Calculated properties

* lithium hexafluorosilicate [P4₂/mnm, tetragonal]: HSE calculated band gap 10.8 eV
* Rb₂Ge₂SiS₅ [C2, monoclinic]: the learned potential PET-MAD, at its own relaxed structure and not DFT's volume, as a learned potential alone relaxes it 30.15 Å³ per atom, formation energy, as a learned potential alone relaxes it -0.799 eV per atom, energy above rivals, as a learned potential alone relaxes it 125 meV per atom
* LaOI [P4/nmm]: HSE06+D3 volume 25 Å³ per atom [measured: volume = 26.12 Å³/atom (diffraction)]
* crystal of BP grown at anion share 0.3 and a temperature of 1100 °C, with beryllium doping of 10^18.5 per cm³: VASP (PBEsol) (remark: in holes, at the solubility limit) log10 of the doping limit per cm³ 19.78
* Hf₅GaGe₃ [P6₃/mcm, hexagonal], compare: mixture: GGA-PBEsol volume in PBEsol 17.90 Å³ per atom, formation energy in PBEsol -0.702 eV per atom
* ZnIr2Se4 [Fd-3m]: r²SCAN energy of formation -0.5 eV per atom
* U₂W₃Si₄ [P2₁/c, monoclinic]: r²SCAN largest atomic moment 1.92 μB, magnetisation 0.34 T, size of the spin polarisation at Fermi level 28 %, lead of parallel spins over the best other order 8 meV per magnetic atom
* vacancy-ordered double perovskite K2PdCl6 [Fm-3m], (111) surface: r2SCAN+rVV10 semilocal ionisation energy 7.09 eV, semilocal electron affinity 5.77 eV